According to an estimate of Ce³⁺'s light (r²SCAN+U ΔSCF and a learned potential's force constants, scaled to measurement), barium tantalum oxide (Ba₄Ta₂O₉) (P6₃/m) has an estimated photon energy of 5d → 4f emission from trivalent cerium of 2.92 eV.
At the r2SCAN meta-GGA level, Mg3ZnTe4 (P-43m) shows a crystal density of 4.15 g cm⁻³, a formation energy with respect to competing phases of 15 meV per atom and a cohesive energy (E_coh) of 2.88 eV atom⁻¹.
According to HSE06 hybrid DFT, ordered Hf₀.₅Ti₀.₅O₂ (P-42₁m) has a calculated E_g (direct) of 4.08 eV and a calculated band-gap energy (incl. SOC) of 3.94 eV. As measured, Hf0.5Ti0.5O2 (orthorhombic, Pbcn) has an optical gap of 3.42 eV (film, annealed, indirect allowed transition, XPS Hf:Ti 0.38:0.62, optical absorption).
According to r²SCAN+rVV10, the La-Ir-Ga compound La₂IrGa (P2₁/m) has a bulk modulus B_0 of 64 GPa.
According to the study of doping limits (r²SCAN, against HSE06's band edges), AsO₄Pr (I4₁/a) has an n-type doping limit below the conduction band minimum of 1.19 eV and a p-type pinning energy relative to the VBM of 1.42 eV.
At the HSE06 hybrid DFT level, rubidium indium oxide (RbIn₃O₅) (Pnma) shows a calculated energy band gap of 3.0 eV.
At the r2SCAN meta-GGA level, the (110) face of Li-Sn compound Li₁₅Sn₄ (I-43d) (remark: on the second side of (110), nearest to Li) shows a dissociation barrier of adsorbed H₂O (r2SCAN) of 0.14 eV and a r²SCAN transition state energy for dissociative chemisorption of H₂O of -0.941 eV.
At the RPBE level, the (110) surface of B2 YZn (Pm-3m) shows a ΔE_ads of undissociated H₂O at the RPBE level of -0.58 eV.
At the the study of doping limits (r²SCAN, against HSE06's band edges) level, ordered CuIn₀.₅Al₀.₅SeS (C2) shows a p-type pinning energy relative to the VBM of -0.14 eV and an n-type doping limit below the conduction band minimum of 0.44 eV.
According to r2SCAN meta-GGA, barium chromium niobium oxide (Ba₂CrNbO₆) (P6₃/mmc) has an atomic volume of 13 Å³ per atom.
At the r2SCAN meta-GGA level, the (110) face of Sr-Al compound Sr₈Al₇ (P2₁3) shows a surface energy of 0.7 J m-2.
According to r²SCAN+U+rVV10, the (110) alpha-MnMoO₄ surface has a surface energy of 0.4 J m-2.
At the RPBE level, the (010) surface of Hf2Zr3N4 (C2/m) (slab: large) shows a CO adsorption energy (RPBE) of -2.927 eV.
At the r2SCAN meta-GGA level, mercury thallium telluride (Hg₆Tl₂Te) (Fmmm) shows a calculated energy band gap of 0.0 eV.
According to r²SCAN+rVV10, Ag₁₆S₁₆Sn₇Te₈W (Fmm2) has a crystal density of 5.58 g cm⁻³, a formation energy with respect to competing phases of 113 meV per atom and a cohesive energy (E_coh) of 3.39 eV atom⁻¹.
According to an estimate of Ce³⁺'s light (PBEsol ΔSCF and a learned potential's force constants), pyrochlore Hf₂O₇Y₂ (Fd-3m) has a predicted Stokes shift ΔS of the Ce³⁺ activator of 0.21 eV and an est. emission FWHM per band (Ce³⁺ doublet, 300 K) of 193 meV.